Calculations on CrNbCSi (space group R3m, rhombohedral) with DFT-PBEsol yield a theoretical density of 6.294 g cm⁻³, an average nearest-neighbor distance of 2.165 Å, a unit-cell parameter a of 2.970 Å, a unit-cell parameter c of 19.16 Å and an average nearest-neighbor distance at the 3-coordinate Cr site of 1.946 Å.
With PBE+D3(BJ), we obtain for P-AuBr (-1.5% uniaxial deformation along [100]) an electron effective mass m* of 0.67 m_0.
Calculations on PdPt3Si4 (space group Amm2) (+2% uniaxial strain along [010], other dimensions held) with DFT-PBEsol yield a strain energy Es of 4.146 meV per atom and a uniaxial normal stress (compression negative) of 4.502 GPa.
With HSE06@PBE, we obtain for a freestanding sheet of ZnSeO₄ an ionization potential of 9.41 eV.
With DFT-PBE, we obtain for a freestanding sheet of Bi₂Sb₂Se₃TeS₂ (remark: doubtful) an ionization potential of 5.63 eV.
With DFT-r2SCAN, we obtain for KBSi₂O₆ (space group P2₁2₁2₁, orthorhombic) (-3% uniaxial deformation along [001]) a strain energy Es of 5.123 meV per atom and a uniaxial normal stress (compression negative) of -4.423 GPa.
Calculations on Sn₃N₄ (space group I4̄3d, cubic) with PBE+rVV10L (remark: doubtful: the gap is so narrow that the bands may be inverted) yield an electron effective mass m* of 0.12 m_0.
Calculations on AlGaO₃ (space group R3̄, rhombohedral) with GW (G₀W₀@PBE) yield a theoretical bandgap of 6.35 eV. Experimentally, AlGaO3 (alloy, R-3c) has a band gap of 6.45 eV (film, XPS energy-loss onset).
Calculations on GaVC2 (space group P3m1) with PET-OMAD-S (machine-learned potential) yield a lowest zone-centre optic mode frequency (negative when imaginary) of 57.11 cm-1.
Calculations on YIn3O6 (space group R3) with r2SCAN+rVV10 (remark: doubtful) yield a mh* (harmonic average over directions) of 3.126 m_0.
Calculations on SnSiO₄ (space group Pc, monoclinic) (+1.5% (001) biaxial strain) with DFT-r2SCAN yield a longest O–X distance (X = first-shell neighbor) of 1.628 Å and an εzz (z normal to the (001) plane) of -0.693 %.
Calculations on La2Ti2O7 (space group Cmc21) (-1.5% biaxial strain in the (010) plane, other dimensions held) with DFT-PBEsol yield an average nearest-neighbor distance of 1.958 Å, a shortest La–neighbor distance in the first coordination shell of 2.379 Å and a longest La–X distance (X = first-shell neighbor) of 2.993 Å.
Calculations on AuAg3Sn4 (space group C2/m) with PET-OMat-S (machine-learned potential) (remark: doubtful: it relaxed to a cell whose proportions differ from the given one's by over 8%) yield an arithmetic mean of the Voigt and Reuss shear moduli of 15.29 GPa, a Young's modulus (Voigt–Reuss–Hill average) of 42.21 GPa, a Poisson's ratio (Voigt–Reuss–Hill average) of 0.380, an isotropic aggregate VP of 3.029 km s⁻¹, an aggregate shear-wave velocity VS of 1.332 km s⁻¹ and a Debye characteristic temperature from elastic data of 155.2 K.
With DFT-PBEsol, we obtain for VMo₄Si₁₀ (space group I4/mmm, tetragonal) (+1.6% uniaxial deformation along [001]) a mean strain normal to the load axis of -0.292 %.
With GFN1-xTB (tight binding), we obtain for W₂Ti₂S₃Se₅ (space group P3m1, trigonal) (remark: without LO-TO splitting) a highest phonon wavenumber at q = 0 (without LO–TO splitting) of 407 cm-1.
Calculations on BaRhAgAs2 (space group I-4m2) (+3% biaxial strain in the (001) plane, other dimensions held) with DFT-PBEsol yield a DOS within ~0.2 eV of EF of 0.643 states/eV per atom, a strain energy Es of 18.13 meV per atom and a direction-averaged in-plane stress σip (positive for tension) of 4.285 GPa.